Computed values

BaHgSb2 (No. 129) was studied in LDA, where its calculated VBM–CBM gap equals 0.00 eV. Within LAK, Ge5Si10C (No. 156) is found to have a calculated VBM–CBM gap of 0.00 eV. Within r2SCAN, ordered Ga0.5Al0.5Bi (No. 25) ((001) in-plane biaxial strain of -1.5%) is found to have a calculated VBM–CBM gap of 0.00 eV. ordered Mg0.5Cd0.25Zn0.25S (No. 156) was studied in SCAN+rVV10, where its calculated VBM–CBM gap equals 2.43 eV. Zn2Al2N2SO (No. 6) (with the lattice vectors of Zn2Ga2N2SO) was studied in PBE0-1/3, where its calculated VBM–CBM gap equals 3.37 eV. Within r2SCAN, RhNi5Cu4 (P4/mmm) is found to have a calculated VBM–CBM gap of 0.00 eV. Within GW (G₀W₀@PBEsol), ordered HfGe0.5Si0.5O4 (No. 115) (biaxially strained by +1.5% in the (001) plane, cell otherwise fixed) is found to have a calculated VBM–CBM gap of 4.70 eV. Ag5Au3 (Amm2) was studied in r2SCAN, where its calculated VBM–CBM gap equals 0.00 eV. Ta2TiGe3C6 (No. 156) was studied in LDA, where its calculated VBM–CBM gap equals 0.00 eV. Zr4PSe5 (C2/m) (+2.4% biaxial strain in the (001) plane, other dimensions held) was studied in HSE06, where its calculated VBM–CBM gap equals 0.00 eV. Within LAK, Mg2LuSbO6 (No. 146) (remark: doubtful: the cell isn't fully relaxed) is found to have a calculated VBM–CBM gap of 4.24 eV. Na5PO4Te (P4/nmm) was studied in r2SCAN+D4, where its calculated VBM–CBM gap equals 3.29 eV. Mn6PtPd (No. 225) was studied in PBEsol+DMFT, where its calculated VBM–CBM gap equals 0.00 eV. Within SG4, beta-Sn (I41/amd) is found to have a calculated VBM–CBM gap of 0.00 eV. In the lab, it shows a band gap of 0 eV (a metal, no gap). Within PBEsol, ordered MgHfSb0.5As0.5 (No. 63) ((001) in-plane biaxial strain of +0.5%) is found to have a calculated VBM–CBM gap of 0.00 eV. Within HSE12s, PtV2S6 (No. 12) (at 6 GPa) is found to have a calculated VBM–CBM gap of 0.00 eV. MnFeGe2 (No. 123) (biaxially strained by -2.25% in the (100) plane, cell otherwise fixed) was studied in r2SCAN, where its calculated VBM–CBM gap equals 0.00 eV. Within HSE06, ordered In0.375Al0.625P0.75As0.25 (No. 160) is found to have a calculated VBM–CBM gap of 1.29 eV. SrCaCu2As2 (P-3m1) (-1.5% uniaxial strain along [0001]) was studied in HSE06, where its calculated VBM–CBM gap equals 0.61 eV. LaSeF (No. 194) ((0001) in-plane biaxial strain of +2%) was studied in HSE06@PBE, where its calculated VBM–CBM gap equals 2.72 eV. Experiment gives unstrained LaSeF (P63/mmc) a band gap of 2.81 eV (powder, diffuse reflectance). Within r2SCAN+rVV10, Au4Pb (No. 139) is found to have a calculated VBM–CBM gap of 0.00 eV. Within LAK, ordered LiSn0.5Ge0.5S2 (No. 8) is found to have a calculated VBM–CBM gap of 2.48 eV. Within HSE06, Ba3In2O6 (I4/mmm) (+0.75% uniaxial strain along [100]) is found to have a calculated VBM–CBM gap of 2.09 eV. When unstrained Ba3In2O6 (tetragonal, I4/mmm) is measured, the band gap is 2.8 eV (powder). Within r2SCAN, Ti3Sn (Pm-3m) (+1.12% shear strain between [110] and [001]) is found to have a calculated VBM–CBM gap of 0.00 eV. XeC2O4F2 (No. 12) ((100) in-plane biaxial strain of -1.5%) was studied in rVV10, where its calculated VBM–CBM gap equals 3.07 eV. Within HSE06+D3(BJ), Ti3S3Se2Te (No. 156) is found to have a calculated VBM–CBM gap of 0.00 eV. CoPtIr2Ge2Si6 (No. 6) ((001) in-plane biaxial strain of -1%) was studied in HISS+SOC, where its calculated VBM–CBM gap equals 0.00 eV. Within HSE06, Ga3AlP2As2 (Fmm2) is found to have a calculated VBM–CBM gap of 1.92 eV. AlIn3Se4 (P1) (P1 order with 50% unlike pairs) was studied in r2SCAN0, where its calculated VBM–CBM gap equals 2.51 eV. Eu4MgIn3 (No. 166) was studied in HSE06, where its calculated VBM–CBM gap equals 0.00 eV. Cd2GeSe4 (No. 42) was studied in HSE06, where its calculated VBM–CBM gap equals 2.31 eV. Within GW (G₀W₀@HSE06), ordered In0.75Al0.25P0.75As0.25 (No. 38) is found to have a calculated VBM–CBM gap of 1.69 eV.